At the r2SCAN meta-GGA level, rock-salt EuS (Fm-3m) shows a unit cell dimension a of 5.861 Å. In experiments on it, a = 5.96 Å (NaCl type).
According to PBE+D3, NaH (Fm-3m) has a unit cell dimension a of 4.718 Å. As measured, it has a = 4.88 Å (rock salt, X-ray diffraction).
At the AM05 level, Nd3Ga3Ge2O10S3 (P-62c) shows a unit cell dimension a of 10.045 Å and a c-axis lattice parameter of 7.327 Å. Experimentally, it has a = 10.016, c = 7.337 Å (hexagonal, single crystal).
According to PBE0, Nb5Ge3 (I4/mcm) has a unit cell dimension a of 10.146 Å and a c-axis lattice parameter of 5.120 Å. As measured, Nb5Ge3 (I4/mcm) has a = 10.14, c = 5.15 Å (W5Si3 type, phase composition given as NbGe0.54).
At the rev-vdW-DF2 level, Ag2Nb(S2)(P2S6) (Pnma) shows a unit cell dimension a of 12.169 Å, a b lattice parameter of 26.692 Å and a c-axis lattice parameter of 6.760 Å. In the lab, it shows a = 12.219, b = 26.372, c = 6.752 Å (diffraction, on the paper's own axes).
According to PBE+D3, Tb3Fe5O12 (Ia-3d) has a unit cell dimension a of 12.375 Å. As measured, it has a = 12.436 Å (garnet, 298 K).
According to optB86b-vdW, In2BP3O12 (P63/m) has a unit cell dimension a of 8.187 Å and a c-axis lattice parameter of 7.818 Å. As measured, it has a = 8.17, c = 7.737 Å (293 K, diffraction).
At the r2SCAN meta-GGA level, BaCuSF (P4/nmm) shows a unit cell dimension a of 4.090 Å and a c-axis lattice parameter of 9.067 Å. Experiment gives it a = 4.123, c = 9.033 Å.
At the r2SCAN meta-GGA level, spinel HgIn2S4 shows a unit cell dimension a of 10.940 Å. Measurements on it find a = 10.812 Å.
At the AM05 level, L12 ZrRh3 (Pm-3m) shows a unit cell dimension a of 3.899 Å. When ZrRh3 (Pm-3m) is measured, a = 3.928 Å (Cu3Au-type, zirconium-rich end of homogeneity range).
At the HSEsol level, NbRh3 (Pm-3m) shows a unit cell dimension a of 3.818 Å. Experimentally, it has a = 3.865 Å (L1_2).
At the revPBE level, TmAu3 (Pmmn) shows a unit cell dimension a of 5.038 Å, a b lattice parameter of 6.185 Å and a c-axis lattice parameter of 5.163 Å. In experiments on it, a = 5.068, b = 6.03, c = 4.93 Å (diffraction, on the paper's own axes).
At the optB88-vdW level, Ni2ZrSn (Fm-3m) shows a unit cell dimension a of 6.307 Å. Experimentally, it has a = 6.27 Å (MnCu2Al type (Heusler), X-ray powder diffraction).
At the HSE06 hybrid DFT level, δ-TiH2 (Fm-3m) shows a unit cell dimension a of 4.381 Å. In the lab, it shows a = 4.454 Å (high-temperature form, above 37 C).
According to BEEF-vdW, GdIn3 (Pm-3m) has a unit cell dimension a of 4.716 Å. Measurements on it find a = 4.607 Å (single crystal, 295 K, X-ray diffraction).
According to B3LYP, D022 VNi3 has a unit cell dimension a of 3.521 Å and a c-axis lattice parameter of 7.222 Å. Experiment gives it a = 3.542, c = 7.173 Å (D022).
According to DFT (PBE), PtS (P42/mmc) has a unit cell dimension a of 3.536 Å and a c-axis lattice parameter of 6.108 Å. Experiment gives it a = 3.47, c = 6.12 Å (cooperite).
At the r2SCANh level, C15 Laves phase TaV2 shows a unit cell dimension a of 7.085 Å. When it is measured, a = 7.16 Å (diffraction).
At the B3LYP level, Ca12Al14O33 (I-4) shows a unit cell dimension a of 12.076 Å and a c-axis lattice parameter of 11.972 Å.
At the r2SCAN meta-GGA level, Tl2TeBr6 (P4/mnc) shows a unit cell dimension a of 7.408 Å and a c-axis lattice parameter of 11.112 Å. In experiments on it, a = 7.468 Å (X-ray powder diffraction).
According to r2SCAN+rVV10, half-Heusler ErPdSb has a unit cell dimension a of 6.490 Å. In experiments on ErPdSb (F-43m), a = 6.472 Å (single crystal, single-crystal X-ray diffraction).
According to BLYP, Rh2VSn (I4/mmm) has a unit cell dimension a of 4.160 Å and a c-axis lattice parameter of 7.488 Å. Experiment gives it a = 4.062, c = 7.291 Å (tetragonally distorted Heusler).
According to vdW-DF3-opt2, matlockite-type BaClF (P4/nmm) has a unit cell dimension a of 4.364 Å and a c-axis lattice parameter of 7.204 Å. As measured, it has a = 4.38, c = 7.23 Å (E01 type, X-ray diffraction).
According to LAK, SrAuSi3 (I4mm) has a unit cell dimension a of 4.434 Å and a c-axis lattice parameter of 9.966 Å. Experiment gives SrAuSi3 (I4mm) a = 4.409, c = 9.947 Å.